DFT results

W3P (Pm-3n) was studied in HSE, where its cell volume per atom equals 15 Å3/atom.
Ir₂SbAsSe₂ (P2₁, monoclinic) was studied in N12, where its cell volume per atom equals 18 Å3/atom.
PtSiS (Pca21) was studied in r²SCAN, where its cell volume per atom equals 16 Å3/atom.
Within SevenNet-0 (machine-learned potential), columbium carbide (Pm3̄m, cubic) is found to have a cell volume per atom of 14 Å3/atom. As measured, NbC (Fm-3m) has a volume of 11.16 Å³/atom (diffraction).
Within PET-OMAD-S (machine-learned potential), the Ti-Ni-Cu-Al compound TiNiCuAl (F4̄3m, cubic) is found to have a cell volume per atom of 13 Å3/atom.
La₆As₂SbBi₂P (C2/m, monoclinic) was studied in r²SCAN, where its cell volume per atom equals 33 Å3/atom.
CuPt-ordered In₀.₅Al₀.₅P (R3m, rhombohedral) (-2% isotropic strain within the (0001) plane) was studied in GGA-PBEsol, where its cell volume per atom equals 22 Å3/atom.
Within HSE, MoSi₃C₄ (Cm, monoclinic) is found to have a cell volume per atom of 11 Å3/atom.
MnBeZn2O4 (I-42m) (-0.8% uniaxial strain along [110]) was studied in r²SCAN+rVV10, where its cell volume per atom equals 10 Å3/atom.
Ba2Cd3AgGe4 (C222) was studied in PET-MAD-S 1.6 (machine-learned potential), where its cell volume per atom equals 24 Å3/atom.
Hf₂TiSeS₅ (P1, triclinic) was studied in rVV10, where its cell volume per atom equals 22 Å3/atom.
Within PET-OMat-S (machine-learned potential), magnesium cadmium zinc oxide (Mg₂CdZnO₄) (R3̄m, rhombohedral) (under 10 GPa) is found to have a cell volume per atom of 10 Å3/atom.
barium lead tin oxide (Ba₃PbSn₂O₉) (P3̄m1, trigonal) was studied in r²SCAN, where its cell volume per atom equals 15 Å3/atom.
ScAl2CNO (R-3m) (-1.5% uniaxial strain along [11-20]) was studied in SevenNet-l3i5+D3(BJ) (machine-learned potential), where its cell volume per atom equals 11 Å3/atom.
ordered Pd₃Te₁.₅Se₀.₅ (R3, rhombohedral) was studied in TM, where its cell volume per atom equals 20 Å3/atom.
Within OFR2, the Ti-Pd-Al compound TiPdAl (P6₃/mmc, hexagonal) (+1% isotropic strain within the (0001) plane) is found to have a cell volume per atom of 15 Å3/atom.
the Ta-In compound Ta₂In (I4/mmm, tetragonal) was studied in HSE, where its cell volume per atom equals 19 Å3/atom.
InGaPAs (P3m1, trigonal) (+0.8% isotropic strain within the (101̄0) plane) was studied in HSE, where its cell volume per atom equals 25 Å3/atom.
barium nickel rhodium phosphide (BaNiRhP₂) (I4̄m2, tetragonal) was studied in MACE-MPA-0 (machine-learned potential), where its cell volume per atom equals 20 Å3/atom.
cobalt vanadium silicide (Co₂VSi₂) (I4/mmm, tetragonal) was studied in GGA-PBEsol, where its cell volume per atom equals 12 Å3/atom.
Within DFT-LDA, CsKCd₂OSe₂ (Cm, monoclinic) is found to have a cell volume per atom of 26 Å3/atom.
Within DFT-LDA, ordered Ba₀.₇₅Sr₀.₂₅ (I4/mmm, tetragonal) is found to have a cell volume per atom of 53 Å3/atom.
Ba4Zn (I4/m) was studied in GGA-PBEsol, where its cell volume per atom equals 46 Å3/atom.
scandium zirconium germanide (ScZr₃Ge₂) (P4̄m2, tetragonal) was studied in r²SCAN, where its cell volume per atom equals 20 Å3/atom.